First-principles data

compound; space group; case; theory; calculated Eg [eV]; experiment
NiPtAg2Cu4; P4/mmm; -1.2% biaxial strain in the (001) plane; PBEsol; 0.0; -
M'-type YTaO4; -; +1.6% uniaxial strain along [100]; HSE06@PBE; 5.9; YTaO4 (P2/c): optical gap 5.1 eV (at an unstated temperature, from absorption and luminescence, on a powder)
beta-Ge3N4; P63/m; -; PBE; 2.0; -
Hf2TiCN2; Imm2; +0.75% biaxial strain in the (001) plane; LDA; 0.0; -
In5AlP2As4; Pm; -1.6% biaxial strain in the (001) plane; vdW-DF2; 0.0; -
PdPtS2; Pmm2; -; HSEsol; 1.0; -
Mo4SSe4Te3; Pm; -; rVV10; 0.6; -
Zn3S2Se; Imm2; -2% biaxial strain in the (010) plane; PBE0@PBE; 3.6; -